Within HSE06 hybrid DFT, La2Au3AlSn4 (P-4m2) is found to have an average DOS within approximately ±0.2 eV of the Fermi level of 0.205 states/eV per atom.
FeMn3Ni3 (R3m) (+1.6% uniaxial strain along [0001], other dimensions held) was studied in v2-sregTM, where its average DOS within approximately ±0.2 eV of the Fermi level equals 1.548 states/eV per atom.
Ag9Li (Pmmm) (on the lattice of Ag9Cu) was studied in DFT-LDA (remark: doubtful: the k-mesh, or the interpolation on it, may be too coarse), where its average DOS within approximately ±0.2 eV of the Fermi level equals 0.260 states/eV per atom.
SrMgAl4 (P6/mmm) (constrained to the SrMgGa4 lattice) was studied in rSCAN, where its average DOS within approximately ±0.2 eV of the Fermi level equals 0.362 states/eV per atom.
ordered W1.5Mo0.5Si (Fmm2) (-1% uniaxial deformation along [100]) was studied in BEEF-vdW, where its average DOS within approximately ±0.2 eV of the Fermi level equals 0.642 states/eV per atom, its strain energy Es equals 1.539 meV/atom and its longitudinal stress in uniaxial tension (+) or compression (−) equals -3.246 GPa.
Within DFT (PBEsol), Sc2CoGaGe (C2/m) (-3% uniaxial deformation along [100]) is found to have an average DOS within approximately ±0.2 eV of the Fermi level of 0.667 states/eV per atom, a strain energy Es of 7.025 meV/atom and a longitudinal stress in uniaxial tension (+) or compression (−) of -4.567 GPa.
SnAu2SbBi2 (Cm) was studied in DFT (PBEsol), where its average DOS within approximately ±0.2 eV of the Fermi level equals 0.323 states/eV per atom.
Within HISS, Pt3GeS4 (Pmm2) (constrained to the Ni3GeS4 lattice) is found to have an average DOS within approximately ±0.2 eV of the Fermi level of 0.317 states/eV per atom.
D0a MoNi3 (+1.6% equibiaxial strain in (001)) was studied in MS0, where its average DOS within approximately ±0.2 eV of the Fermi level equals 0.751 states/eV per atom.
Within r2SCAN meta-GGA, AgSbO2 (R-3m) (remark: doubtful) is found to have an average DOS within approximately ±0.2 eV of the Fermi level of 0.618 states/eV per atom.
CaCo2As2 (I4/mmm) (constrained to the YCo2As2 lattice) was studied in r2SCAN meta-GGA, where its average DOS within approximately ±0.2 eV of the Fermi level equals 0.425 states/eV per atom, its spin polarisation of the electronic states near the Fermi level equals 13.07 %, its max. atomic spin moment ms equals 0.851 Bohr magnetons and its orbital part of the moment on the most strongly magnetic element equals 0.025 Bohr magnetons. Measurements on unstrained CaCo2As2 (I4/mmm) find an ordered moment of 0.37 μB (for Co, 10 K, saturation magnetisation).
Within DFT (PBEsol), TiZrNbN2 (R3m) is found to have an average DOS within approximately ±0.2 eV of the Fermi level of 0.420 states/eV per atom.
Within AM05, K2NiBr4 (I4/mmm) is found to have an average DOS within approximately ±0.2 eV of the Fermi level of 0.278 states/eV per atom, a spin polarisation of the electronic states near the Fermi level of 12.69 % and a max. atomic spin moment ms of 0.264 Bohr magnetons.
Within DFT (PBEsol), CoAu2Pd (P4/mmm) is found to have an average DOS within approximately ±0.2 eV of the Fermi level of 1.112 states/eV per atom, a mean magnitude of the group velocity on the Fermi surface of 2.757 10⁵ m/s, a spin polarisation of the electronic states near the Fermi level of -67.84 %, a polycrystalline shear modulus in the Voigt-Reuss-Hill approximation of 51.87 GPa, an isotropic Young's modulus in the Voigt–Reuss–Hill (VRH) scheme of 142.7 GPa and an elastic stiffness c11 of 241.3 GPa.
Within OFR2, Sc2AgZn (Cmcm) is found to have an average DOS within approximately ±0.2 eV of the Fermi level of 0.741 states/eV per atom.
Within WC, B8 beryllium telluride (at a pressure of 10 GPa) is found to have an average DOS within approximately ±0.2 eV of the Fermi level of 0.163 states/eV per atom and a mean magnitude of the group velocity on the Fermi surface of 6.250 10⁵ m/s.
Ti3Ru4Sb (R-3m) (constrained to the Sc3Ru4Sb lattice) was studied in r2SCAN meta-GGA, where its average DOS within approximately ±0.2 eV of the Fermi level equals 1.094 states/eV per atom.
Within DFT (PBEsol), Eu3SnZnTe5 (R3m) (+1.5% equibiaxial strain in (0001)) (remark: doubtful: the average over energy may be far from the value at the Fermi level itself, and can even change the other way) is found to have an average DOS within approximately ±0.2 eV of the Fermi level of 1.372 states/eV per atom and a spin polarisation of the electronic states near the Fermi level of 93.50 %.
Within r²SCAN+rVV10, TiTa3B4 (Pmm2) is found to have an average DOS within approximately ±0.2 eV of the Fermi level of 0.234 states/eV per atom.
TiNi4 (R-3m) was studied in PBEsol+SOC, where its average DOS within approximately ±0.2 eV of the Fermi level equals 1.497 states/eV per atom, its max. atomic spin moment ms equals 0.577 Bohr magnetons and its maximum on-site orbital magnetic moment (absolute value) equals 0.047 Bohr magnetons.
fcc iron (Fm-3m) was studied in WC, where its average DOS within approximately ±0.2 eV of the Fermi level equals 1.271 states/eV per atom, its mean magnitude of the group velocity on the Fermi surface equals 2.870 10⁵ m/s, its spin polarisation of the electronic states near the Fermi level equals -59.14 % and its max. atomic spin moment ms equals 2.584 Bohr magnetons. When it is measured, the ordered moment is 0.7 μB (fcc, for Fe, metastable fcc phase).
Within rVV10, MgCo4In3 (P4/mmm) is found to have an average DOS within approximately ±0.2 eV of the Fermi level of 0.522 states/eV per atom, a polycrystalline shear modulus in the Voigt-Reuss-Hill approximation of 66.24 GPa, an isotropic Young's modulus in the Voigt–Reuss–Hill (VRH) scheme of 169.0 GPa, an elastic stiffness c11 of 227.3 GPa, an elastic stiffness c12 of 53.17 GPa and an elastic stiffness c13 of 96.37 GPa.
Within r²SCAN+rVV10, Cu4InSn2Sb (Pmm2) is found to have an average DOS within approximately ±0.2 eV of the Fermi level of 0.320 states/eV per atom.
Ti2PdAgGa4 (Amm2) was studied in revTPSS, where its average DOS within approximately ±0.2 eV of the Fermi level equals 0.706 states/eV per atom.
VNb5Sn2 (P-4m2) (biaxially strained by +1.6% in the (100) plane, cell otherwise fixed) was studied in r2SCAN meta-GGA (remark: doubtful: the cells may differ in a second way, such as a distortion that only some of them made, so their differences needn't come from the stated change), where its average DOS within approximately ±0.2 eV of the Fermi level equals 1.303 states/eV per atom, its strain energy Es equals 7.888 meV/atom and its average in-plane stress (σxx + σyy)/2 (tensile > 0) equals 5.206 GPa.
Co2Pt2Cu3 (C2/m) (-0.75% equibiaxial strain in (001)) was studied in r2SCAN meta-GGA, where its average DOS within approximately ±0.2 eV of the Fermi level equals 0.626 states/eV per atom, its spin polarisation of the electronic states near the Fermi level equals -50.41 % and its max. atomic spin moment ms equals 1.988 Bohr magnetons.
Within DFT (PBEsol), YFeGa (P4/nmm) (biaxially strained by +2% in the (110) plane, cell otherwise fixed) is found to have an average DOS within approximately ±0.2 eV of the Fermi level of 0.801 states/eV per atom, a strain energy Es of 8.208 meV/atom and an average in-plane stress (σxx + σyy)/2 (tensile > 0) of 3.663 GPa.
MnCo3Fe2Ni2 (P-4m2) was studied in HSE06 hybrid DFT (remark: not the ground state), where its average DOS within approximately ±0.2 eV of the Fermi level equals 0.373 states/eV per atom, its spin polarisation of the electronic states near the Fermi level equals -43.53 % and its max. atomic spin moment ms equals 3.687 Bohr magnetons.
Co6BGa2 (P-62m) (spin-paired calculation) was studied in r2SCAN meta-GGA, where its average DOS within approximately ±0.2 eV of the Fermi level equals 1.697 states/eV per atom and its E − E(FM start) equals 260.6 meV per Co atom.
Ba2IrPtS6 (Fm-3m) was studied in DFT (PBEsol) (remark: doubtful), where its average DOS within approximately ±0.2 eV of the Fermi level equals 1.261 states/eV per atom.
TiCoAg (I4mm) (at a pressure of 7.5 GPa) was studied in HSE06 hybrid DFT, where its average DOS within approximately ±0.2 eV of the Fermi level equals 0.102 states/eV per atom.
IrPtCuAl6 (P4mm) was studied in DFT (PBEsol), where its average DOS within approximately ±0.2 eV of the Fermi level equals 0.433 states/eV per atom.